Calculated properties

When NbW2S4Te2 [Cm, no. 8] (at 4.5 GPa) is calculated with r²SCAN+rVV10, the volume per atom is 19.4 Å³ per atom. When ZrPtSSe3 [P3m1, no. 156] (+0.75% biaxial strain in the (0001) plane) is calculated with HSE06+D3(BJ), the theoretical E_g (direct) is 0.918 eV, the strain energy is 1.279 meV/atom and the mean biaxial stress (tension positive) is 1.306 GPa. We ran MEAM (force field) on manganese (Mn) [R-3m, no. 166] and found that its wavenumber of the lowest-lying optical phonon at the Brillouin zone centre (negative if imaginary) is 77.70 cm-1. We ran TM on Ba2TaO4 [I4/mmm, no. 139] (at 2 GPa) and found that its DOS within ~0.2 eV of E_F is 0.291 states/eV per atom. We ran DFT (LDA) on PtN2O2 [R-3m, no. 166] (+4.5% biaxial strain in the (0001) plane) (remark: doubtful: it relaxed to a cell whose proportions differ from the given one's by over 8%) and found that its volume per atom is 12.8 Å³ per atom. We ran PET-MAD-S 1.6 (machine-learned potential) on Zr6CN5 [P-31m] and found that its compression modulus is 238 GPa. We ran DFT (r2SCAN) on Hf2Ti3N4 [P-3m1, no. 164] and found that its mass per unit volume is 8.957 g/cc, its mean distance to the closest neighbouring atom is 2.165 Å, its unit-cell parameter a is 3.098 Å, its lattice parameter c is 12.42 Å and its avg. 1NN shell distance (Ti site) is 2.150 Å. We ran HSE06+D3(BJ) on In2Si2Te3S3 [Cm, no. 8] and found that its modulus of rigidity (Hill average) is 21.29 GPa, its isotropic Young's modulus in the Voigt–Reuss–Hill (VRH) scheme is 53.58 GPa, its maximum zone-centre phonon frequency ω_max of the modelled cell is 557.8 cm-1, its mixing enthalpy with respect to P-31m InSiTe3 and P-31m InSiS3 is 21.50 meV/atom and its VRH Poisson's ratio is 0.258. When MgNbGa2 [P4/mmm, no. 123] (on the lattice of MgZrGa2) is calculated with hybrid DFT (HSE06), the DOS within ~0.2 eV of E_F is 0.369 states/eV per atom and the average Fermi velocity is 7.448 10⁵ m/s. We ran HISS on BaCdIn3 [I-4m2, no. 119] (+2% uniaxial strain along [100]) and found that its DOS within ~0.2 eV of E_F is 0.272 states/eV per atom, its strain energy is 2.407 meV/atom and its longitudinal stress in uniaxial tension (+) or compression (−) is 1.268 GPa. When Ag2InSnSb2 [R3m, no. 160] (-2.25% uniaxial strain along [0001]) is calculated with PET-OMat-S (machine-learned potential), the volume per atom is 26.3 Å³ per atom. We ran HSE06+D3 on BiSF [P3m1] (remark: doubtful: it relaxed to a cell whose proportions differ from the given one's by over 8%) and found that its wavenumber of the lowest-lying optical phonon at the Brillouin zone centre (negative if imaginary) is 115.2 cm-1. When Sc2Te [I4/mmm] (-1.5% biaxial strain in the (001) plane) is calculated with hybrid DFT (HSE06), the wavenumber of the lowest-lying optical phonon at the Brillouin zone centre (negative if imaginary) is 93.18 cm-1. When titanium digermanide (TiGe2) [I4/mmm, no. 139] is calculated with hybrid DFT (HSE06) (remark: without LO-TO splitting), the ω_max(Γ) is 198 cm-1. When AgMg2Ga [R3m, no. 160] is calculated with DFT (r2SCAN), the formation enthalpy is -0.08 eV per atom. We ran hybrid DFT (HSE06) on NbVW [P4/nmm, no. 129] and found that its formation enthalpy is 0.00 eV per atom. We ran hybrid DFT (HSE06) on Ba2ZnAs2 [Ibam, no. 72] and found that its theoretical band gap is 1.21 eV. We ran MS-B86bl on Sr3S2Se [P-3m1, no. 164] and found that its hole effective mass (harmonic mean over directions) is 0.621 m₀. When Li2CdSnSe4 [I-42m, no. 121] is calculated with DFT (LDA), the volume per atom is 24.8 Å³ per atom. Measurements on Li2CdSnSe4 (Pna21) find a volume of 25.80 Å³/atom (293 K, diffraction). We ran DFT (r2SCAN) on InGa2As3 [C2/m] and found that its formation enthalpy is -0.27 eV per atom. We ran HSE12s on ZrTi3 [Cmcm, no. 63] and found that its theoretical band gap is 0.00 eV. When Ti0.75Zr0.25 (alloy, α (hcp), P63/mmc) is measured, the band gap is 0 eV (a metal, no gap). When PbGe8Si3 [P3m1, no. 156] (at 4 GPa) is calculated with DFT (LDA), the wavenumber of the lowest-lying optical phonon at the Brillouin zone centre (negative if imaginary) is 32.33 cm-1. We ran rev-vdW-DF2 on Ca2In [I4/mmm, no. 139] and found that its DOS within ~0.2 eV of E_F is 0.675 states/eV per atom and its average Fermi velocity is 5.513 10⁵ m/s. When MnAl2Pd9 [P-3m1, no. 164] is calculated with MACE-MPA-0 (machine-learned potential), the formation enthalpy is -0.50 eV per atom.